DFT results

formula & symmetry & case & theory & result & expt. \\
\hline
CdBH$_5$ & C2/c & -1% isotropic strain within the (001) plane & DFT (PBEsol) & electron effective mass m* 0.54 mₑ & - \\
NaCl-type neptunium phosphide & - & - & DFT (PBEsol) & elastic modulus C$_{44}$ 5.03 GPa; maximum site-projected spin moment 3.354 Bohr magnetons; VRH Poisson's ratio 0.358 & ordered moment = 2.2 μB (for Np) \\
BaCd2 & P6/mmm & - & PET-OMAD-S (machine-learned potential) & formation energy -0.29 eV/atom & - \\
AlIrTiCa & F$\bar{4}$3m & - & DFT (r2SCAN) & unit-cell parameter a 6.455 angstrom; mass density 7.585 g/cm3; mean nearest-neighbour (NN) spacing 2.795 angstrom & - \\